tetragonal Ir₅Pt₃ (P4/mmm), at a pressure of 2.5 GPa by r2SCAN → a-axis lattice constant 2.734 angstrom, c-axis length 15.53 angstrom, volumetric mass density 22.11 g/cm³, mean nearest-neighbor separation 2.695 angstrom, distance from iridium to the closest atom in its first coordination shell 2.655 angstrom, longest Ir bond length in the first coordination shell 2.786 angstrom
triclinic Be₂Al₂Si₂P₅N (P1), uniaxial ε_[100] = -3.6%, ε⊥ = 0 by r2SCAN (remark: without LO-TO splitting) → top zone-centre optical mode 705 cm⁻¹
Ge3Si3C2 (R3m) by PBEsol → electronic DOS in a window of about ±0.2 eV centered on the Fermi energy 0.172 states/eV per atom
CaMgAg (I4mm) by TM (remark: doubtful) → electronic DOS in a window of about ±0.2 eV centered on the Fermi energy 0.532 states/eV per atom
Ni5As (Cmmm) by PBEsol → volumetric mass density 9.438 g/cm³, mean nearest-neighbor separation 2.465 angstrom, a-axis lattice constant 3.542 angstrom, b 10.39 angstrom, c-axis length 3.522 angstrom, Ni-site bond length averaged over the 12 nearest neighbours 2.481 angstrom
Zr2GeSiO8 (C2/m) by B3PW91 → calculated Eg (direct) 3.263 eV
hexagonal Mg₄Cu₂SnGe (P6̄m2) by PET-MAD-S 1.6 (machine-learned potential) → bulk modulus B 58 GPa
YScInN3 (P2/m) by MACE-MPA-0 (machine-learned potential) → average volume per atom 13 A^3/atom
Mg5OSe4 (Immm) by MACE-MPA-0 (machine-learned potential) → lowest zone-center optical phonon frequency (negative if imaginary) -227.2 cm⁻¹
orthorhombic CaHfNb₂B₈ (Immm) by r2SCAN → lowest zone-center optical phonon frequency (negative if imaginary) 138.4 cm⁻¹
tetragonal Mg₃YAu₄ (P4/mmm) by PET-OMAD-S (machine-learned potential) → lowest zone-center optical phonon frequency (negative if imaginary) 30.67 cm⁻¹
Sn2Pb3Se2Te3 (R3m), -2.4% uniaxial strain along [1-100] by r2SCAN → c-axis length 55.30 angstrom, volumetric mass density 7.415 g/cm³, mean nearest-neighbor separation 3.095 angstrom, distance from selenium to the closest atom in its first coordination shell 2.980 angstrom, longest Se bond length in the first coordination shell 3.121 angstrom
monoclinic TiVTa₂C₄ (P2/m) by r2SCAN+D3(BJ)+SOC → electronic DOS in a window of about ±0.2 eV centered on the Fermi energy 0.395 states/eV per atom
tetragonal Hf₅Pd (P4/mmm) by HSE06 (remark: without LO-TO splitting) → top zone-centre optical mode 146 cm⁻¹
orthorhombic Na₂MgBrClI₂ (Immm) by LDA → harmonic mean of the directional hole effective masses 0.934 m_e
ZnAlBO4 (I-4) by r2SCAN → calculated Eg (direct) 5.074 eV
CrB-type MnB by HSE06 → net magnetic moment μ 1.5 Bohr magnetons per atom [observed: saturation moment per atom = 0.77 μB (10 K, vibrating-sample magnetometry)]
rhombohedral Hf₂Mn₃Ga (R3̄m), (0001) plane strained biaxially by +1% by HSE06 → electronic DOS in a window of about ±0.2 eV centered on the Fermi energy 0.474 states/eV per atom, strain-induced change in total energy 3.554 meV atom⁻¹, mean in-plane stress (negative in compression) 3.932 GPa
tetragonal K₂MnCl₄Br₂ (I4/mmm), (001) plane strained biaxially by +1.2% by HSE06 (remark: without LO-TO splitting) → top zone-centre optical mode 356 cm⁻¹
trigonal B₃N₂P (P3m1) by PBEsol → Debye characteristic temperature from elastic data 1260 K
monoclinic ScHOSe (P2₁/m) by BLYP → electron effective mass 1.23 m_e
rhombohedral CdMn₂SnO₆ (R3) by LAK → net magnetic moment μ 0.8 Bohr magnetons per atom
TaMo3 (Fm-3m) by PBEsol → electronic DOS in a window of about ±0.2 eV centered on the Fermi energy 0.490 states/eV per atom, average electron speed at the Fermi level 6.919 10⁵ m/s
tetragonal Co₂Ni₃Ag (P4/mmm) by PBEsol → average volume per atom 11 A^3/atom